Ba4CuAuAs2 (P4/mmm), 1 + 1 superlattice by r2SCAN meta-GGA => volume per atom 31 Å³/atom
MnCu$_{4}$ZnInGa (P4mm, no. 99), (2,2) superlattice by DFT (PBEsol) => volume per atom 13 Å³/atom
CaF2-type PtAl$_{2}$ by SevenNet-l3i5 (machine-learned potential) => volume per atom 18 Å³/atom; vs measured: volume = 17.20 Å³/atom (diffraction)
SnSb (Pmma), 3 + 3 superlattice by DFT (PBEsol) => volume per atom 28 Å³/atom; vs measured: SnSb (Fm-3m): volume = 28.79 Å³/atom (diffraction)
TaTi (Pmmm, no. 47), (1,1) superlattice by r2SCAN meta-GGA => volume per atom 18 Å³/atom
Ta$_{2}$Si$_{3}$ (C2/m, no. 12) by DFT (PBEsol) => volume per atom 15 Å³/atom
WNi$_{3}$ (P4/mmm, no. 123) by GAM => volume per atom 12 Å³/atom